{"compound": "Ba1 F1 La1 S2", "space_group": "P4/nmm, No. 129", "method": "HSEsol", "calculated band gap [eV]": 1.22}
{"compound": "ordered Cs0.5Rb0.5VN2", "space_group": "F-43m, No. 216", "method": "LDA", "calculated band gap [eV]": 0.58}
{"compound": "Au1 Ba1 Bi1 Pt1 Sb1", "space_group": "P21/m, No. 11", "method": "HSE06", "calculated band gap [eV]": 0.00}
{"compound": "BeTl2SiTe4", "system": "(100) film, about 8 Å thick (on the ordered crystal's own axes), with S for the outermost Te", "method": "HISS", "calculated band gap [eV]": 1.50}
{"compound": "(101)-oriented Sn2 Ta1 surface", "space_group": "I4/mcm, No. 140", "system": "slab thickness = 6.5 Å", "method": "rVV10", "calculated band gap [eV]": 0.00}
{"compound": "(110)-oriented Pb1 Sr3 Te4 surface", "space_group": "P4/mmm, No. 123", "system": "slab thickness = 16.4 Å", "method": "N12-SX", "calculated band gap [eV]": 2.00}
{"compound": "Bi2 La1 Y1", "space_group": "R-3m, No. 166", "method": "LDA", "calculated band gap [eV]": 0.00}
{"compound": "Ga1 Sc2 Zn1", "system": "slab cut parallel to the (110) plane, t ≈ 9 Å, outermost Ga atoms replaced with Au", "method": "GAM", "calculated band gap [eV]": 0.00}
{"compound": "CsKNa2Te2", "space_group": "P21/m", "method": "PBEsol", "calculated band gap [eV]": 1.93}
{"compound": "(10-10)-oriented As2 La1 Li3 surface", "space_group": "P-3m1, No. 164", "system": "slab thickness = 14.9 Å", "method": "HSE06", "calculated band gap [eV]": 0.86}
{"compound": "1T-SnSSe", "system": "freestanding sheet, 5-layer slab", "method": "HSE06@PBE", "calculated band gap [eV]": 0.89, "observed": "SnSSe (alloy, P-3m1): band gap = 1.59 eV (nanostructure, diffuse reflectance)"}
{"compound": "CuSbS2", "space_group": "C2/c", "system": "(001) surface, 8.0 Å film", "method": "r2SCAN", "calculated band gap [eV]": 0.56, "observed": "bulk CuSbS2 (Pnma): band gap = 1.5 eV"}
{"compound": "ordered LaRuSn0.25Ge0.25Si0.5", "space_group": "I4mm, No. 107", "method": "HSE06", "calculated band gap [eV]": 0.00}
{"compound": "CaO2", "system": "(001) film, about 14 Å thick", "method": "HSE06", "calculated band gap [eV]": 3.98}
{"compound": "(010)-oriented Mo1 Ta2 Ti1 surface", "space_group": "Immm, No. 71", "system": "slab thickness = 6.9 Å", "method": "r2SCAN", "calculated band gap [eV]": 0.00}
{"compound": "(001)-oriented Lu2 Pt1 surface", "space_group": "Pnma, No. 62", "system": "slab thickness = 12.7 Å", "method": "r2SCAN", "calculated band gap [eV]": 0.00}